Calculated properties

At the DFT (PBE) level, KZrS₂ in R3̄m, No. 166 shows a volume of 22.7 Å³ per atom.
At the r2SCAN meta-GGA level, RbPbF₃ in R3c, No. 161 shows a volume of 20.5 Å³ per atom.
According to r2SCAN+rVV10, Ag₃TaSe₄ in P4̄3m, No. 215 has a volume of 29.1 Å³ per atom.
At the DFT (PBEsol) level, YCu2P2 in P-3m1 shows a volume of 16.3 Å³ per atom.
As measured, CuInTe2 (I-42d) has a volume of 29.33 Å³/atom (diffraction). According to r2SCAN+rVV10, CuAu-type CuInTe₂ has a volume of 29.9 Å³ per atom.
At the r2SCAN+rVV10 level, BiSb3Se6 in Pmn21 shows a volume of 27.9 Å³ per atom.
In experiments on BaHI (P4/nmm), the volume is 30.56 Å³/atom (diffraction). At the r2SCAN meta-GGA level, BaHI in P4/nmm, No. 129 shows a volume of 29.3 Å³ per atom.
At the r2SCAN meta-GGA level, ScIrGa₃ in Pm3̄m, No. 221 shows a volume of 16.1 Å³ per atom.
At the r2SCAN meta-GGA level, Pd₃TlH in Pm3̄m, No. 221 shows a volume of 13.7 Å³ per atom.
At the r2SCAN+rVV10 level, NaCaScBr₆ in Fdd2, No. 43 shows a volume of 30.8 Å³ per atom.
According to r2SCAN meta-GGA, CoNiBe₂ in Fm3̄m, No. 225 has a volume of 8.5 Å³ per atom.
According to DFT (PBE), KRh₂Pb₂ in I4/mmm, No. 139 has a volume of 27.3 Å³ per atom.